When AlMoWTi in F-43m is calculated with LDA, the calculated electronic band gap is 0.0 eV.

We ran r²SCAN on MgCr2O4 in I41/amd and found that its max. atomic spin moment ms is 2.860 μ_B. As measured, it has an ordered moment of 1.94 μB (for Cr, neutron diffraction).

We ran PET-OMat-S+D3(BJ) (machine-learned potential) on ordered GaP0.5As0.5 in P3m1 (+0.8% uniaxial strain along [0001]) and found that its energy relative to the unstrained structure is 0.671 meV atom⁻¹ and its uniaxial stress σ (positive in tension) is 1.220 GPa.

We ran AM05 on L12 Ni3Mn in Pm-3m and found that its volume per atom is 11 Å^3/atom. Experimentally, it has a volume of 11.60 Å³/atom (diffraction).

We ran GGA-PBEsol on SnCdP2 chalcopyrite and found that its volume per atom is 25 Å^3/atom.

When ZnCuMg2O4 in P4/mmm is calculated with r²SCAN+rVV10 (remark: doubtful: it includes the strain energy of another functional's geometry), the formation enthalpy is -2.1 eV/atom.

We ran MACE-MPA-0 (machine-learned potential) on Ti3TaSi4 in Pmmm (+2.4% biaxial strain in the (100) plane) and found that its volume per atom is 15 Å^3/atom.

We ran GGA-PBE on PtHfSi in Pnma and found that its volume per atom is 16 Å^3/atom. In experiments on it, the volume is 15.91 Å³/atom (diffraction).